Calculated properties

- Zr5U4C9 (space group No. 139), (001) surface: DFT-r2SCAN E_surf 1.47 J/m²
- ZnMnZr2 (space group No. 225): DFT-r2SCAN ΔHf -0.09 eV per atom
- CrInO3 (space group No. 62): r²SCAN+U rigidity modulus 99 GPa, Young's modulus E 257 GPa
- W3Ni3C (space group Fd-3m): DFT-r2SCAN mean atomic volume 11.9 Å³/atom
- CrTi3O8 (space group Pmmm): DFT-r2SCAN mean atomic volume 10.2 Å³/atom
- AlInBr4 (space group No. 52): DFT-r2SCAN EST (hole) 0.82 eV, hole polaron level above the VBM 2.02 eV
- W3KTe3 (space group No. 62), (001) surface: r²SCAN+rVV10 E_surf 0.21 J/m²
- Pb3Zr5O (space group No. 193): DFT-PBEsol ΔHf -0.86 eV per atom
- Sr3(BO3)2 (space group R-3c): r²SCAN+rVV10 ΔHf -3.15 eV per atom
- andalusite (Al2SiO5): DFT-r2SCAN mean atomic volume 10.7 Å³/atom [experimental value: volume 10.71 Å³/atom (295 K, diffraction)]
- Pt8Pd4NiSc (space group No. 2), (12-1) surface: DFT-r2SCAN (remark: on (12−1), with the saddle 0.69 eV below the gas) r²SCAN barrier height Eb for dissociative chemisorption of gaseous H2O 0.00 eV
- manganese gallium oxide (MnGa2O4) (space group No. 148): r²SCAN+U B0 122 GPa
- Al4Zn7Cd3Se15 (space group No. 1): DFT-r2SCAN ΔHf -0.85 eV per atom
- Ni7La2Ca3 (space group No. 164): r²SCAN+rVV10 B0 78 GPa
- Al7ZnRu5 (space group No. 129), (001) surface: DFT-r2SCAN work function 4.04 eV
- lead monotelluride (PbTe) (space group No. 63): HSE06+D3 total magnetic moment per atom 0.00 Bohr magnetons per atom
- CuYSe2 (space group No. 156): DFT-r2SCAN density 5.59 g/cm^3, ΔE vs. competing phases 12 meV per atom, E_coh per atom 4.70 eV per atom [experimental value: CuYSe2 (trigonal, P-3): density 5.57 g/cm³ (X-ray)]
- CuPt-ordered InGaP2 (space group R3m), carriers: electrons: PBEsol, with HSE06's band energies relative contribution of acoustic phonons to the resistivity for conduction electrons, to the nearest 5 per cent 5 %, conduction-band density-of-states mass from the HSE06 band structure 0.13 m₀
- ZrCa4N4 (space group No. 215): r²SCANh calculated minimum direct band gap 2.48 eV, calculated Eg^SOC 2.47 eV, density 3.31 g/cm^3, ΔE vs. competing phases 597 meV per atom
- SrSi7P10 (space group No. 1), (001) surface: DFT-r2SCAN E_surf 0.73 J/m²
- Ta2Sb (space group No. 129): r²SCAN+D4 rigidity modulus 43 GPa, Young's modulus E 105 GPa
- Al2Cu2TeSe3 (space group No. 42): HSE06+D3 ΔHf -0.64 eV per atom
- Co5Si (space group No. 164), (10-10) surface: DFT-r2SCAN E_surf 2.54 J/m²
- KAg3GaTa3O12 (space group R-3m): DFT-r2SCAN density 7.05 g/cm^3, ΔE vs. competing phases 190 meV per atom, E_coh per atom 5.47 eV per atom, N(EF) 0.25 per eV per atom